Relaxed structures from a DFT study of S on O's site in Al2O3 (R-3c)

They can include metastable forms and reference structures, such as a clean host or a free molecule. Learned potentials proposed many of the starting structures, and made any amorphous part.

A periodic cell (Al76O113S, charge +6), relaxed in r2SCAN with forces of up to 0.15 eV/Å left:
190
Lattice="7.1392 9.6176 4.3319 11.8987 -1.3739 -4.3319 -4.7595 10.9915 -4.3319" pbc="T T T"
Al 7.128 9.63 -8.311
O 5.46 9.705 -7.598
O 8.044 11.016 -7.554
O 7.915 8.197 -7.513
Al 9.66 11.184 -6.398
Al 7.188 6.756 -6.334
Al 4.611 10.987 -6.344
S 7.221 9.602 -5.519
O 8.783 4.244 -5.423
O 6.229 5.518 -5.415
O 10.956 5.497 -5.401
O 4.042 6.785 -5.413
O 8.763 6.818 -5.406
O 1.64 8.364 -5.41
O 6.367 8.394 -5.431
O 11.128 8.356 -5.41
O 3.844 9.618 -5.414
O 6.369 10.808 -5.393
O 1.641 10.882 -5.421
O 11.14 10.891 -5.413
O 4.034 12.448 -5.412
O 8.769 12.412 -5.42
O 6.229 13.699 -5.408
O 10.967 13.735 -5.432
O 8.794 14.984 -5.408
Al 7.13 4.113 -4.57
Al 11.907 4.134 -4.575
Al -0.002 8.232 -4.577
Al 2.368 12.368 -4.57
Al 11.909 12.38 -4.563
Al 9.504 16.487 -4.573
Al 4.618 8.25 -4.479
Al 7.195 12.459 -4.483
Al 9.644 8.06 -4.423
Al 11.88 1.457 -4.065
Al 9.52 5.405 -4.074
Al 4.755 5.499 -4.091
Al -2.311 9.599 -4.056
Al 2.319 9.644 -4.089
Al 11.901 9.625 -4.087
Al 4.755 13.732 -4.085
Al 9.564 13.77 -4.083
Al 11.828 17.823 -4.072
O 8.016 -0.024 -3.276
O 3.111 5.409 -3.25
O 7.877 5.36 -3.251
O 5.485 7.019 -3.271
O 8.054 8.22 -3.267
O 0.687 9.517 -3.251
O 10.203 9.477 -3.296
O 7.915 11.073 -3.279
O 5.715 12.339 -3.265
O 10.455 12.387 -3.254
O -1.649 13.709 -3.31
O 10.27 15.247 -3.256
O 15.041 15.228 -3.273
O 10.24 1.217 -3.224
O 7.863 2.843 -3.248
O 12.642 2.872 -3.242
O 5.691 4.139 -3.249
O 10.449 4.074 -3.246
O 12.624 5.369 -3.245
O 10.244 6.902 -3.188
O 0.713 6.988 -3.247
O -1.46 8.229 -3.238
O 12.785 8.239 -3.245
O 3.257 8.272 -3.223
O 5.452 9.529 -3.226
O -1.696 11.145 -3.197
O 3.071 11.106 -3.246
O 12.604 11.108 -3.245
O 0.899 12.382 -3.246
O 3.112 13.611 -3.243
O 7.904 13.628 -3.226
O 12.641 13.64 -3.248
O 5.499 15.201 -3.243
O 8.068 16.485 -3.248
O 12.863 16.51 -3.233
O 10.221 17.753 -3.245
Al 7.131 9.613 -2.555
Al 9.505 2.732 -2.394
Al 4.766 2.769 -2.418
Al 14.289 2.84 -2.422
Al -2.338 6.834 -2.411
Al 7.127 6.79 -2.429
Al 11.93 6.836 -2.386
Al 2.346 6.866 -2.405
Al 0.005 10.999 -2.399
Al 4.685 11.03 -2.422
Al 9.587 11.023 -2.434
Al 14.255 10.992 -2.404
Al 2.387 15.097 -2.409
Al 7.145 15.139 -2.402
Al 11.9 15.114 -2.401
Al 9.456 19.215 -2.407
Al 4.755 0.016 -1.93
Al 2.4 4.15 -1.932
Al 7.143 4.102 -1.921
Al 11.888 4.111 -1.917
Al -0.004 8.242 -1.929
Al 9.553 8.171 -1.861
Al 4.676 8.258 -1.894
Al 14.244 8.255 -1.926
Al 2.36 12.374 -1.92
Al 7.174 12.434 -1.885
Al 11.909 12.379 -1.918
Al 16.642 12.356 -1.927
Al 0.013 16.484 -1.935
Al 4.762 16.458 -1.92
Al 9.516 16.488 -1.921
O 6.444 8.273 -1.212
O 8.653 9.68 -1.211
O 6.332 10.893 -1.213
O 4.031 1.492 -1.094
O 1.433 2.757 -1.097
O 6.218 2.751 -1.085
O -0.74 3.971 -1.074
O 4.042 4.025 -1.089
O 8.793 3.989 -1.08
O 1.648 5.609 -1.085
O 6.405 5.647 -1.09
O 11.174 5.591 -1.072
O 15.97 5.622 -1.079
O 3.835 6.883 -1.08
O 8.575 6.854 -1.062
O 13.355 6.868 -1.081
O 1.633 8.137 -1.085
O 11.164 8.128 -1.07
O 15.93 8.111 -1.108
O 13.534 9.733 -1.077
O 4.021 9.755 -1.055
O 1.429 10.999 -1.08
O 10.94 10.962 -1.096
O 15.731 10.99 -1.088
O 4.063 12.24 -1.086
O 8.806 12.24 -1.072
O 13.542 12.255 -1.082
O 1.65 13.849 -1.08
O 6.411 13.848 -1.075
O 11.18 13.863 -1.084
O 3.834 15.106 -1.071
O 8.596 15.118 -1.087
O 1.647 16.369 -1.091
O 6.403 16.377 -1.08
O 4.034 17.997 -1.08
O 6.175 19.271 -1.067
Al 2.424 1.451 -0.304
Al 16.569 9.615 -0.273
Al 2.399 17.779 -0.286
Al 4.75 5.511 -0.249
Al 9.535 5.458 -0.231
Al 2.338 9.618 -0.236
Al 11.895 9.608 -0.238
Al 4.765 13.743 -0.237
Al 9.532 13.771 -0.242
Al 7.137 9.619 -0.117
Al 4.802 2.787 0.22
Al 2.361 6.882 0.231
Al 11.897 6.852 0.248
Al 14.237 11.003 0.237
Al 2.387 15.075 0.238
Al 7.146 15.123 0.239
Al 7.17 6.811 0.259
Al 4.681 10.994 0.264
Al 9.552 11.05 0.255
O 5.502 4.267 1.073
O 3.324 5.544 1.084
O 8.075 5.478 1.096
O 10.248 6.733 1.085
O 5.524 6.824 1.084
O 3.073 8.365 1.073
O 7.87 8.355 1.083
O 12.581 8.356 1.093
O 5.677 9.617 1.081
O 10.366 9.621 1.087
O 3.072 10.88 1.091
O 7.866 10.884 1.081
O 12.592 10.88 1.075
O 5.517 12.415 1.087
O 10.253 12.501 1.086
O 3.314 13.717 1.082
O 8.076 13.757 1.074
O 5.502 14.969 1.093
Al 4.678 8.245 1.895
Al 9.551 8.188 1.91
Al 7.168 12.427 1.903
Al 7.137 9.618 2.265
O 6.344 8.346 3.389
O 8.649 9.563 3.383
O 6.442 10.96 3.379

A periodic cell (Al76O113S, charge +5, atomic moments summing to 0.8 μB), relaxed in r2SCAN with forces of up to 0.11 eV/Å left:
190
Lattice="7.1392 9.6176 4.3319 11.8987 -1.3739 -4.3319 -4.7595 10.9915 -4.3319" pbc="T T T"
Al 7.138 9.626 -8.264
O 7.903 8.125 -7.6
O 5.455 9.707 -7.611
O 8.07 11.045 -7.608
Al 9.636 11.174 -6.406
Al 7.165 6.794 -6.333
Al 4.656 10.982 -6.331
S 7.24 9.619 -5.5
O 8.781 4.241 -5.419
O 6.224 5.519 -5.415
O 10.952 5.496 -5.403
O 4.04 6.784 -5.412
O 8.759 6.818 -5.411
O 1.639 8.364 -5.411
O 6.365 8.362 -5.42
O 11.118 8.354 -5.407
O 3.843 9.619 -5.414
O 1.638 10.881 -5.419
O 6.349 10.859 -5.377
O 11.127 10.889 -5.418
O 4.033 12.449 -5.413
O 8.764 12.411 -5.418
O 6.223 13.7 -5.408
O 10.963 13.737 -5.429
O 8.79 14.985 -5.411
Al 7.124 4.116 -4.573
Al 11.905 4.137 -4.576
Al -0.002 8.23 -4.578
Al 2.37 12.364 -4.573
Al 11.899 12.378 -4.565
Al 9.501 16.485 -4.573
Al 4.661 8.254 -4.494
Al 7.168 12.424 -4.49
Al 9.62 8.068 -4.42
Al 11.88 1.459 -4.076
Al 9.516 5.41 -4.076
Al 4.755 5.506 -4.091
Al -2.32 9.584 -4.071
Al 2.33 9.636 -4.091
Al 11.889 9.623 -4.089
Al 4.753 13.729 -4.084
Al 9.546 13.764 -4.085
Al 11.829 17.821 -4.074
O 8.023 -0.018 -3.267
O 3.109 5.408 -3.25
O 5.477 7.01 -3.25
O 0.688 9.514 -3.251
O 10.192 9.483 -3.295
O 10.448 12.386 -3.252
O -1.644 13.708 -3.306
O 10.261 15.243 -3.256
O 15.028 15.213 -3.262
O 10.236 1.229 -3.243
O 7.859 2.844 -3.248
O 12.64 2.876 -3.246
O 5.687 4.139 -3.249
O 10.446 4.077 -3.247
O 7.874 5.358 -3.248
O 12.623 5.371 -3.247
O 10.245 6.903 -3.191
O 0.713 6.987 -3.248
O -1.46 8.224 -3.243
O 8.066 8.197 -3.226
O 12.781 8.24 -3.245
O 3.266 8.267 -3.23
O 5.45 9.527 -3.213
O -1.707 11.13 -3.198
O 3.069 11.105 -3.245
O 7.902 11.103 -3.232
O 12.598 11.105 -3.247
O 0.894 12.378 -3.247
O 5.7 12.353 -3.242
O 3.105 13.61 -3.244
O 7.892 13.63 -3.233
O 12.634 13.634 -3.249
O 5.496 15.203 -3.244
O 8.064 16.486 -3.25
O 12.844 16.495 -3.249
O 10.219 17.753 -3.246
Al 7.135 9.609 -2.576
Al 9.504 2.726 -2.397
Al 4.763 2.768 -2.416
Al 14.286 2.834 -2.421
Al -2.357 6.839 -2.411
Al 7.123 6.786 -2.421
Al 11.925 6.837 -2.387
Al 2.347 6.87 -2.408
Al -0.006 10.996 -2.402
Al 4.684 11.031 -2.418
Al 9.578 11.027 -2.425
Al 14.252 10.992 -2.404
Al 2.384 15.098 -2.405
Al 7.144 15.135 -2.405
Al 11.899 15.115 -2.404
Al 9.469 19.222 -2.405
Al 4.752 0.014 -1.929
Al 7.141 4.099 -1.921
Al 11.884 4.106 -1.917
Al 2.398 4.153 -1.937
Al -0.011 8.241 -1.93
Al 9.539 8.165 -1.861
Al 4.677 8.253 -1.899
Al 14.243 8.254 -1.926
Al 2.353 12.373 -1.921
Al 7.17 12.43 -1.892
Al 11.904 12.381 -1.92
Al 16.639 12.357 -1.927
Al 0.012 16.486 -1.93
Al 4.761 16.456 -1.924
Al 9.517 16.49 -1.921
O 6.441 8.268 -1.201
O 8.653 9.683 -1.199
O 6.316 10.897 -1.195
O 4.022 1.491 -1.092
O 6.214 2.748 -1.084
O 1.435 2.77 -1.116
O -0.742 3.979 -1.08
O 4.04 4.026 -1.089
O 8.79 3.988 -1.08
O 1.646 5.613 -1.086
O 6.404 5.64 -1.085
O 11.172 5.59 -1.075
O 15.958 5.621 -1.082
O 3.83 6.884 -1.075
O 13.351 6.868 -1.081
O 1.629 8.139 -1.086
O 11.158 8.128 -1.073
O 15.92 8.115 -1.107
O 13.53 9.732 -1.077
O 4.013 9.752 -1.055
O 1.421 10.998 -1.081
O 10.939 10.964 -1.095
O 15.726 10.988 -1.091
O 4.051 12.239 -1.081
O 8.805 12.247 -1.062
O 13.538 12.253 -1.081
O 1.642 13.848 -1.079
O 6.41 13.849 -1.071
O 11.176 13.863 -1.083
O 3.832 15.101 -1.073
O 8.595 15.12 -1.089
O 1.65 16.373 -1.091
O 6.403 16.375 -1.083
O 4.041 17.981 -1.103
O 6.178 19.267 -1.07
O 8.575 6.845 -1.05
Al 2.405 1.456 -0.305
Al 16.573 9.617 -0.265
Al 2.411 17.792 -0.27
Al 4.748 5.511 -0.245
Al 9.533 5.456 -0.23
Al 2.335 9.619 -0.235
Al 11.891 9.608 -0.237
Al 4.761 13.742 -0.237
Al 9.529 13.772 -0.242
Al 7.131 9.619 -0.115
Al 4.797 2.783 0.222
Al 2.361 6.883 0.232
Al 11.897 6.854 0.247
Al 14.24 11.001 0.24
Al 2.382 15.081 0.242
Al 7.14 15.123 0.236
Al 7.168 6.811 0.263
Al 4.684 10.992 0.26
Al 9.545 11.049 0.257
O 5.499 4.265 1.075
O 3.321 5.541 1.084
O 8.071 5.472 1.093
O 10.25 6.734 1.079
O 5.519 6.82 1.084
O 3.073 8.365 1.075
O 7.865 8.355 1.084
O 12.585 8.357 1.092
O 5.672 9.619 1.084
O 10.367 9.62 1.085
O 3.069 10.881 1.089
O 7.863 10.884 1.083
O 12.59 10.88 1.076
O 5.512 12.419 1.087
O 10.254 12.501 1.084
O 3.308 13.717 1.082
O 8.072 13.761 1.071
O 5.495 14.973 1.093
Al 4.685 8.247 1.906
Al 9.545 8.185 1.908
Al 7.167 12.427 1.902
Al 7.131 9.618 2.279
O 6.32 8.34 3.367
O 8.652 9.554 3.37
O 6.44 10.968 3.372

A periodic cell (Al32O47S, charge +6), relaxed in HSE06:
80
Lattice="-4.7595 -8.2436 0 -9.5189 0 0 -4.7595 -2.7479 -8.6638" pbc="T T T"
Al -14.262 -8.229 -8.449
Al -9.489 -8.18 -8.402
Al -11.872 -4.158 -8.385
Al -7.203 -4.102 -8.417
Al -4.766 -2.725 -8.394
O -15.933 -8.277 -7.66
O -13.385 -9.631 -7.626
O -8.602 -9.618 -7.589
O -11.148 -8.366 -7.615
O -13.514 -6.733 -7.628
O -6.199 -5.445 -7.625
O -8.798 -4.226 -7.551
O -11.207 -2.62 -7.585
O -6.416 -2.625 -7.641
O -8.786 -6.738 -7.549
O -10.969 -5.491 -7.543
O -13.535 -4.142 -7.535
Al -11.863 -6.892 -6.753
Al -7.13 -6.786 -6.758
Al -9.553 -2.759 -6.746
Al -12.021 -9.627 -6.382
Al -16.547 -9.435 -6.435
Al -14.214 -5.584 -6.369
Al -9.522 -5.498 -6.148
S -4.679 -2.774 -5.565
O -15.041 -9.73 -5.471
O -12.611 -8.139 -5.473
O -15.202 -6.84 -5.476
O -5.522 -3.966 -5.456
O -10.264 -9.819 -5.423
O -7.881 -8.18 -5.439
O -10.437 -6.902 -5.389
O -12.639 -5.56 -5.426
O -7.85 -5.591 -5.392
O -10.288 -4.003 -5.391
O -8.061 -2.745 -5.431
Al -14.28 -8.235 -4.715
Al -9.448 -8.168 -4.487
Al -7.257 -4.099 -4.474
Al -11.798 -4.291 -4.427
Al -11.883 -6.943 -4.106
Al -7.108 -6.834 -4.109
Al -9.556 -2.729 -4.114
O -6.21 -8.236 -3.32
O -13.544 -6.985 -3.317
O -3.83 -4.111 -3.267
O -11.207 -2.855 -3.275
O -8.797 -1.257 -3.312
O -4.02 -1.287 -3.27
O -10.965 -8.287 -3.246
O -8.754 -6.984 -3.24
O -11.174 -5.45 -3.206
O -6.389 -5.363 -3.249
O -8.628 -4.096 -3.233
O -6.428 -2.862 -3.209
Al -4.728 -5.54 -2.464
Al -4.764 -2.75 -2.518
Al -2.36 -1.319 -2.474
Al -9.504 -5.504 -2.42
Al -7.201 -1.381 -2.442
Al -14.279 -8.241 -2.196
Al -9.5 -8.197 -1.904
Al -11.868 -4.156 -1.88
Al -7.19 -4.115 -1.895
O -5.436 -4.122 -1.171
O -3.221 -2.647 -1.175
O -5.608 -1.459 -1.164
O -7.848 -8.383 -1.113
O -10.234 -6.758 -1.096
O -12.856 -5.494 -1.097
O -8.062 -5.488 -1.098
O -10.242 -4.234 -1.108
O -7.862 -2.59 -1.065
O -12.743 -8.329 -1.021
O -5.436 -6.866 -1.029
O -10.351 -1.272 -1.024
Al -7.189 -6.858 -0.3
Al -11.856 -6.825 -0.325
Al -9.519 -2.799 -0.306
Al -4.761 -2.736 -0.018

A periodic cell (Al32O47S, charge +5, net moment 1 μB), relaxed in HSE06:
80
Lattice="-4.7595 -8.2436 0 -9.5189 0 0 -4.7595 -2.7479 -8.6638" pbc="T T T"
Al -14.258 -8.229 -8.443
Al -9.487 -8.176 -8.414
Al -11.867 -4.174 -8.41
Al -7.202 -4.1 -8.417
Al -4.75 -2.732 -8.335
O -15.924 -8.281 -7.652
O -13.373 -9.625 -7.613
O -8.571 -9.586 -7.641
O -11.149 -8.352 -7.63
O -13.528 -6.746 -7.613
O -8.785 -6.737 -7.552
O -6.218 -5.456 -7.639
O -13.536 -4.229 -7.639
O -8.801 -4.224 -7.551
O -11.212 -2.633 -7.583
O -6.417 -2.623 -7.649
O -10.968 -5.498 -7.548
Al -11.879 -6.891 -6.753
Al -7.127 -6.791 -6.758
Al -9.547 -2.75 -6.745
Al -11.974 -9.631 -6.359
Al -16.565 -9.445 -6.437
Al -14.237 -5.537 -6.361
Al -9.526 -5.499 -6.146
O -15.049 -9.73 -5.471
O -12.612 -8.136 -5.467
O -15.207 -6.836 -5.473
S -4.661 -2.741 -5.533
O -10.306 -9.752 -5.388
O -7.887 -8.186 -5.437
O -10.444 -6.9 -5.39
O -12.643 -5.552 -5.429
O -7.851 -5.595 -5.396
O -10.296 -4.001 -5.392
O -5.525 -3.995 -5.44
O -8.066 -2.745 -5.432
Al -14.284 -8.232 -4.715
Al -9.477 -8.208 -4.498
Al -7.207 -4.094 -4.5
Al -11.82 -4.275 -4.428
Al -11.883 -6.935 -4.106
Al -7.123 -6.838 -4.11
Al -9.548 -2.739 -4.118
O -6.211 -8.232 -3.316
O -13.545 -6.989 -3.314
O -8.614 -4.106 -3.251
O -11.208 -2.848 -3.277
O -8.803 -1.259 -3.313
O -10.981 -8.272 -3.222
O -8.769 -6.985 -3.25
O -11.167 -5.442 -3.214
O -6.391 -5.377 -3.233
O -3.814 -4.133 -3.232
O -6.422 -2.863 -3.208
O -4.021 -1.259 -3.226
Al -4.725 -5.547 -2.457
Al -4.754 -2.753 -2.546
Al -2.353 -1.312 -2.456
Al -9.501 -5.501 -2.424
Al -7.204 -1.386 -2.446
Al -14.281 -8.243 -2.179
Al -9.501 -8.195 -1.908
Al -11.864 -4.154 -1.882
Al -7.185 -4.127 -1.913
O -5.433 -4.125 -1.171
O -3.219 -2.645 -1.171
O -5.613 -1.457 -1.154
O -7.852 -8.371 -1.102
O -10.235 -6.756 -1.089
O -12.846 -5.49 -1.103
O -8.062 -5.491 -1.1
O -10.234 -4.227 -1.112
O -7.854 -2.612 -1.096
O -12.739 -8.337 -1.028
O -5.434 -6.863 -1.028
O -10.369 -1.278 -1.041
Al -7.184 -6.854 -0.286
Al -11.864 -6.823 -0.322
Al -9.501 -2.788 -0.29
Al -4.759 -2.736 -0.026

A periodic cell (Al32O47S, charge +4), relaxed in HSE06 with forces of up to 0.13 eV/Å left:
80
Lattice="-4.7595 -8.2436 0 -9.5189 0 0 -4.7595 -2.7479 -8.6638" pbc="T T T"
Al -14.257 -8.231 -8.441
Al -9.496 -8.16 -8.44
Al -11.859 -4.176 -8.436
Al -7.204 -4.108 -8.437
Al -4.737 -2.726 -8.106
O -8.529 -9.517 -7.672
O -13.516 -4.304 -7.679
O -6.471 -2.618 -7.668
O -13.375 -9.616 -7.602
O -15.909 -8.28 -7.641
O -11.151 -8.343 -7.633
O -13.537 -6.761 -7.605
O -8.785 -6.73 -7.561
O -10.968 -5.5 -7.556
O -6.229 -5.464 -7.642
O -8.805 -4.222 -7.558
O -11.217 -2.636 -7.572
Al -11.888 -6.889 -6.751
Al -7.129 -6.796 -6.755
Al -9.541 -2.744 -6.742
Al -16.561 -9.446 -6.417
Al -11.947 -9.627 -6.335
Al -14.254 -5.531 -6.338
Al -9.528 -5.497 -6.147
S -4.623 -2.736 -5.723
O -15.042 -9.727 -5.457
O -12.613 -8.136 -5.452
O -15.209 -6.846 -5.458
O -10.309 -9.739 -5.37
O -7.881 -8.173 -5.434
O -10.442 -6.903 -5.395
O -12.637 -5.568 -5.43
O -7.849 -5.592 -5.401
O -10.303 -3.997 -5.397
O -5.481 -4.047 -5.395
O -8.065 -2.746 -5.43
Al -14.28 -8.233 -4.678
Al -9.493 -8.252 -4.517
Al -11.865 -4.236 -4.453
Al -7.152 -4.087 -4.527
Al -11.88 -6.92 -4.107
Al -7.134 -6.842 -4.108
Al -9.541 -2.75 -4.115
O -6.208 -8.222 -3.296
O -13.54 -6.999 -3.293
O -8.783 -6.986 -3.26
O -8.603 -4.115 -3.265
O -11.209 -2.843 -3.276
O -8.815 -1.26 -3.294
O -10.991 -8.263 -3.211
O -11.167 -5.42 -3.235
O -6.396 -5.388 -3.221
O -3.814 -4.143 -3.226
O -6.427 -2.862 -3.209
O -4.019 -1.249 -3.217
Al -4.752 -2.754 -2.599
Al -4.726 -5.554 -2.456
Al -9.504 -5.499 -2.435
Al -7.209 -1.385 -2.447
Al -2.35 -1.308 -2.45
Al -14.284 -8.244 -2.106
Al -9.508 -8.192 -1.922
Al -11.863 -4.149 -1.902
Al -7.186 -4.134 -1.929
O -5.436 -4.124 -1.175
O -3.224 -2.644 -1.177
O -5.62 -1.451 -1.154
O -7.866 -8.364 -1.109
O -10.241 -6.754 -1.09
O -12.837 -5.48 -1.119
O -8.066 -5.495 -1.103
O -10.235 -4.229 -1.119
O -7.856 -2.627 -1.114
O -12.725 -8.345 -1.012
O -5.436 -6.841 -1.017
O -10.399 -1.302 -1.043
Al -7.185 -6.857 -0.282
Al -11.871 -6.814 -0.319
Al -9.5 -2.791 -0.289
Al -4.76 -2.733 -0.041

A periodic cell (Al32O47S, charge +6), relaxed in DD-RSH-CAM with forces of up to 0.37 eV/Å left:
80
Lattice="-4.7595 -8.2436 0 -9.5189 0 0 -4.7595 -2.7479 -8.6638" pbc="T T T"
Al -14.261 -8.23 -8.452
Al -9.479 -8.182 -8.4
Al -11.88 -4.163 -8.383
Al -7.202 -4.093 -8.417
Al -4.761 -2.726 -8.402
O -15.928 -8.278 -7.659
O -6.414 -2.619 -7.652
O -13.38 -9.63 -7.627
O -8.594 -9.615 -7.614
O -11.146 -8.364 -7.614
O -13.515 -6.735 -7.629
O -6.203 -5.446 -7.627
O -13.542 -4.159 -7.565
O -8.799 -4.227 -7.552
O -11.206 -2.623 -7.586
O -8.787 -6.731 -7.55
O -10.965 -5.492 -7.543
Al -11.859 -6.894 -6.753
Al -7.128 -6.783 -6.76
Al -9.557 -2.76 -6.748
Al -12.035 -9.622 -6.389
Al -16.544 -9.426 -6.444
Al -14.207 -5.592 -6.382
Al -9.522 -5.498 -6.144
O -15.04 -9.729 -5.476
O -12.613 -8.135 -5.474
O -15.201 -6.838 -5.48
O -5.529 -3.957 -5.453
S -4.708 -2.776 -5.544
O -10.271 -9.832 -5.424
O -7.88 -8.179 -5.438
O -10.438 -6.901 -5.386
O -12.638 -5.56 -5.426
O -7.851 -5.596 -5.391
O -10.285 -4.003 -5.387
O -8.065 -2.744 -5.431
Al -14.282 -8.235 -4.722
Al -9.441 -8.153 -4.474
Al -7.272 -4.105 -4.466
Al -11.791 -4.301 -4.419
Al -11.883 -6.946 -4.106
Al -7.104 -6.833 -4.109
Al -9.56 -2.727 -4.113
O -6.205 -8.235 -3.32
O -13.546 -6.992 -3.317
O -11.206 -2.853 -3.275
O -8.799 -1.255 -3.312
O -10.967 -8.286 -3.245
O -8.753 -6.983 -3.238
O -11.17 -5.449 -3.208
O -6.387 -5.365 -3.249
O -8.624 -4.097 -3.233
O -3.826 -4.111 -3.248
O -6.428 -2.868 -3.197
O -4.027 -1.278 -3.25
Al -4.72 -5.539 -2.465
Al -4.762 -2.749 -2.505
Al -2.366 -1.314 -2.475
Al -9.504 -5.503 -2.416
Al -7.2 -1.388 -2.442
Al -14.28 -8.243 -2.197
Al -9.5 -8.199 -1.899
Al -11.869 -4.153 -1.878
Al -7.184 -4.114 -1.891
O -5.431 -4.122 -1.17
O -3.221 -2.646 -1.176
O -5.607 -1.461 -1.165
O -7.848 -8.38 -1.112
O -10.235 -6.756 -1.096
O -12.853 -5.492 -1.099
O -8.061 -5.488 -1.098
O -10.242 -4.234 -1.107
O -7.863 -2.594 -1.068
O -12.742 -8.331 -1.022
O -5.432 -6.868 -1.029
O -10.351 -1.271 -1.025
Al -7.183 -6.86 -0.302
Al -11.86 -6.825 -0.327
Al -9.518 -2.796 -0.308
Al -4.762 -2.733 -0.016

A periodic cell (Al32O47S, charge +5, net moment 1 μB), relaxed in DD-RSH-CAM with forces of up to 0.23 eV/Å left:
80
Lattice="-4.7595 -8.2436 0 -9.5189 0 0 -4.7595 -2.7479 -8.6638" pbc="T T T"
Al -14.258 -8.227 -8.446
Al -9.483 -8.177 -8.416
Al -11.872 -4.173 -8.41
Al -7.2 -4.094 -8.418
Al -4.746 -2.729 -8.343
O -8.562 -9.585 -7.664
O -15.923 -8.281 -7.654
O -13.543 -4.231 -7.659
O -6.414 -2.614 -7.668
O -13.369 -9.623 -7.616
O -11.15 -8.35 -7.633
O -13.53 -6.742 -7.614
O -8.786 -6.734 -7.555
O -6.217 -5.453 -7.639
O -8.8 -4.225 -7.554
O -11.205 -2.627 -7.588
O -10.966 -5.496 -7.55
Al -11.878 -6.89 -6.753
Al -7.127 -6.783 -6.76
Al -9.547 -2.751 -6.745
Al -11.986 -9.626 -6.368
Al -16.554 -9.435 -6.449
Al -14.234 -5.537 -6.367
Al -9.526 -5.502 -6.146
O -15.041 -9.724 -5.48
O -12.617 -8.131 -5.471
O -15.208 -6.837 -5.478
S -4.698 -2.74 -5.526
O -10.323 -9.761 -5.389
O -7.885 -8.186 -5.441
O -10.446 -6.898 -5.385
O -12.641 -5.553 -5.424
O -7.855 -5.6 -5.392
O -10.287 -4.007 -5.383
O -5.542 -3.983 -5.443
O -8.069 -2.745 -5.432
Al -14.284 -8.23 -4.715
Al -9.474 -8.207 -4.493
Al -7.218 -4.098 -4.491
Al -11.807 -4.288 -4.416
Al -11.884 -6.944 -4.104
Al -7.122 -6.838 -4.109
Al -9.548 -2.738 -4.118
O -6.21 -8.233 -3.314
O -13.546 -6.991 -3.31
O -11.203 -2.854 -3.272
O -8.802 -1.258 -3.311
O -10.979 -8.276 -3.222
O -8.771 -6.989 -3.249
O -11.166 -5.443 -3.211
O -6.391 -5.378 -3.231
O -8.61 -4.107 -3.248
O -3.804 -4.134 -3.212
O -6.419 -2.871 -3.189
O -4.028 -1.258 -3.207
Al -4.721 -5.546 -2.455
Al -4.749 -2.756 -2.537
Al -2.357 -1.313 -2.456
Al -9.5 -5.503 -2.421
Al -7.202 -1.391 -2.445
Al -14.281 -8.244 -2.184
Al -9.502 -8.198 -1.905
Al -11.864 -4.153 -1.873
Al -7.182 -4.127 -1.909
O -5.429 -4.122 -1.171
O -3.222 -2.643 -1.171
O -5.612 -1.463 -1.154
O -7.852 -8.371 -1.103
O -10.233 -6.755 -1.09
O -12.843 -5.489 -1.104
O -8.064 -5.492 -1.1
O -10.232 -4.228 -1.11
O -7.854 -2.613 -1.096
O -12.742 -8.339 -1.03
O -5.429 -6.867 -1.028
O -10.368 -1.272 -1.041
Al -7.181 -6.854 -0.29
Al -11.865 -6.825 -0.329
Al -9.501 -2.784 -0.293
Al -4.759 -2.735 -0.021

A periodic cell (Al32O47S, charge +4), relaxed in DD-RSH-CAM with forces of up to 0.16 eV/Å left:
80
Lattice="-4.7595 -8.2436 0 -9.5189 0 0 -4.7595 -2.7479 -8.6638" pbc="T T T"
Al -14.255 -8.228 -8.442
Al -9.491 -8.161 -8.442
Al -11.864 -4.176 -8.437
Al -7.202 -4.103 -8.44
Al -4.735 -2.72 -8.083
O -8.52 -9.515 -7.69
O -13.523 -4.304 -7.694
O -6.473 -2.61 -7.687
O -13.371 -9.612 -7.601
O -15.906 -8.277 -7.641
O -11.149 -8.342 -7.632
O -13.537 -6.756 -7.604
O -8.786 -6.726 -7.564
O -10.967 -5.497 -7.558
O -6.228 -5.46 -7.64
O -8.805 -4.221 -7.563
O -11.213 -2.631 -7.571
Al -11.886 -6.889 -6.751
Al -7.129 -6.787 -6.757
Al -9.541 -2.744 -6.742
Al -16.547 -9.432 -6.428
Al -11.958 -9.622 -6.339
Al -14.252 -5.536 -6.341
Al -9.529 -5.499 -6.148
S -4.649 -2.735 -5.707
O -15.036 -9.723 -5.463
O -12.617 -8.13 -5.454
O -15.211 -6.847 -5.461
O -10.323 -9.739 -5.374
O -7.881 -8.176 -5.437
O -10.446 -6.9 -5.392
O -12.638 -5.566 -5.428
O -7.852 -5.598 -5.4
O -10.295 -4.002 -5.391
O -5.5 -4.04 -5.408
O -8.068 -2.746 -5.429
Al -14.282 -8.232 -4.675
Al -9.491 -8.25 -4.515
Al -7.16 -4.09 -4.522
Al -11.85 -4.253 -4.441
Al -11.88 -6.931 -4.106
Al -7.133 -6.842 -4.108
Al -9.542 -2.75 -4.115
O -6.206 -8.224 -3.294
O -13.54 -7.004 -3.29
O -8.784 -6.991 -3.261
O -8.598 -4.117 -3.266
O -11.208 -2.849 -3.279
O -8.815 -1.261 -3.291
O -10.989 -8.268 -3.215
O -11.164 -5.424 -3.235
O -6.394 -5.388 -3.225
O -3.805 -4.145 -3.209
O -6.424 -2.869 -3.193
O -4.026 -1.247 -3.201
Al -4.748 -2.758 -2.59
Al -4.722 -5.555 -2.456
Al -2.353 -1.308 -2.452
Al -9.502 -5.501 -2.433
Al -7.208 -1.39 -2.447
Al -14.285 -8.248 -2.103
Al -9.507 -8.195 -1.92
Al -11.863 -4.149 -1.896
Al -7.183 -4.134 -1.929
O -5.433 -4.123 -1.174
O -3.227 -2.644 -1.179
O -5.621 -1.453 -1.151
O -7.866 -8.364 -1.11
O -10.239 -6.752 -1.093
O -12.833 -5.48 -1.119
O -8.067 -5.494 -1.104
O -10.234 -4.23 -1.117
O -7.855 -2.628 -1.115
O -10.406 -1.306 -1.05
O -12.721 -8.348 -1.013
O -5.434 -6.836 -1.021
Al -7.182 -6.857 -0.285
Al -11.872 -6.816 -0.326
Al -9.5 -2.787 -0.293
Al -4.761 -2.73 -0.038
